Calculated properties

La6Pd2Sn in Immm by r2SCAN => volume 31.5 Å³/atom
Ti8Bi2Te in C2/m by r2SCAN => bulk modulus 101 GPa
Ag2 In3 Mg3 Ru1 in P-62m by r2SCAN => bulk modulus 78 GPa
Na3NbF8 in C2/c by r2SCAN => electrons per atom (filled shells, Nb 4d) 2.1, band centre from the valence band top (filled shells, Nb 4d) -3.65 eV, electrons per atom (filled shells, F 2p) 5.6, band centre from the valence band top (filled shells, F 2p) -1.74 eV
Ba2PdPtO6 in P-3m1 by r2SCAN with spin–orbit coupling => valence spin splitting 0.00 meV, valence spin splitting coefficient α 0.00 eV Å, conduction spin splitting 0.00 meV, conduction spin splitting coefficient α 0.00 eV Å
Hf2Ti3In2 in C2/m by r2SCAN (remark: metallic, and in good metals electrons carry most of the heat) => bulk over shear modulus 2.30, longitudinal sound speed 4.30 km/s, transverse sound speed 2.25 km/s, mean sound speed 2.52 km/s, Debye temperature 276 K, minimum lattice thermal conductivity 0.67 W/(m K)
2H-MoSe2 in P63/mmc by r2SCAN+rVV10 => elastic constant (C11) 185 GPa, elastic constant (C12) 46.0 GPa, elastic constant (C13) 11.4 GPa, elastic constant (C33) 48.0 GPa, elastic constant (C44) 15.5 GPa [experiment: C11 = 191 GPa (single crystal, micro-Brillouin light scattering), C12 = 49 GPa (single crystal, micro-Brillouin light scattering), C33 = 54.9 GPa (femtosecond pump-probe), C44 = 18.8 GPa (single crystal, micro-Brillouin light scattering)]
As1 O2 in P21/m by r2SCAN+rVV10 => electron mass (along b) 0.35 m_e, electron mass (at 3° from [10−1]) 1.7 m_e, electron mass (at 5° from [101]) 2.3 m_e